Calculated properties

Crystal, Symmetry, System, Method, Result, experiment
full-Heusler Co₂FeAl, -, -, HISS, DOS within ~0.2 eV of EF 0.461 states/eV per atom; spin polarization near EF -49.36 %; largest local magnetic moment (spin contribution) 3.318 μ_B, "CoFe0.5Al0.5 (Pm-3m): ordered moment = 2.68 μB (film, 10 nm, for Fe, 300 K, XMCD sum rules)"
Pd₂Si₃, "P6₃/mmc, no. 194", on the lattice of Ni2Si3, LDA, DOS within ~0.2 eV of EF 0.212 states/eV per atom, -
HfNiGe, "P6₃mc, no. 186", -, LDA, DOS within ~0.2 eV of EF 0.241 states/eV per atom, -
Ti₂MoRu, "Fm3̄m, no. 225", -, LDA, DOS within ~0.2 eV of EF 0.927 states/eV per atom; mean Fermi speed 4.936 10⁵ m/s, -
CaVO₃, "R3c, no. 161", on the lattice of CaNbO3, PBEsol, DOS within ~0.2 eV of EF 0.406 states/eV per atom; spin polarization near EF 98.79 %; largest local magnetic moment (spin contribution) 0.815 μ_B, -
TaNbSi₂C₄, "P3m1, no. 156", -, HSE12s, DOS within ~0.2 eV of EF 0.304 states/eV per atom; VRH shear modulus G 106.6 GPa; isotropic Young's modulus in the Voigt–Reuss–Hill (VRH) scheme 275.0 GPa; C11 417.2 GPa; C12 123.7 GPa; C13 113.1 GPa, -
Hf₂O, "P3̄m1, no. 164", -, PBEsol, DOS within ~0.2 eV of EF 0.246 states/eV per atom; mean Fermi speed 6.401 10⁵ m/s; isotropically averaged Drude plasma energy 4.424 eV; Drude ħω_p (ab-plane component) 3.545 eV; c-axis unscreened plasma energy 5.795 eV; orientationally averaged ρλ figure of merit 17.50 10⁻¹⁶ Ω m², -
Zn₃Ir, "I4/mmm, no. 139", -, LDA, DOS within ~0.2 eV of EF 0.307 states/eV per atom; mean Fermi speed 6.714 10⁵ m/s, -
WS, "I4₁md, no. 109", on the lattice of NbS, PBEsol, DOS within ~0.2 eV of EF 0.760 states/eV per atom; mean Fermi speed 4.149 10⁵ m/s; isotropically averaged Drude plasma energy 5.354 eV; Drude ħω_p (ab-plane component) 5.984 eV; c-axis unscreened plasma energy 3.794 eV; orientationally averaged ρλ figure of merit 8.232 10⁻¹⁶ Ω m², -
TiVSi, "P4/nmm, no. 129", -1% uniaxial strain along [100], HSE06, DOS within ~0.2 eV of EF 0.415 states/eV per atom; energy difference ΔE with respect to the unstrained lattice -0.435 meV per atom; axial stress under uniaxial loading (tensile positive) 1.032 GPa, -
Zr₂TiNb₆, "Fmmm, no. 69", -, HSE06, DOS within ~0.2 eV of EF 1.159 states/eV per atom, -
Ag₂ZnCd, "I4̄m2, no. 119", on the lattice of Ag2ZnIn, SOGGA11, DOS within ~0.2 eV of EF 0.303 states/eV per atom; mean Fermi speed 12.48 10⁵ m/s, -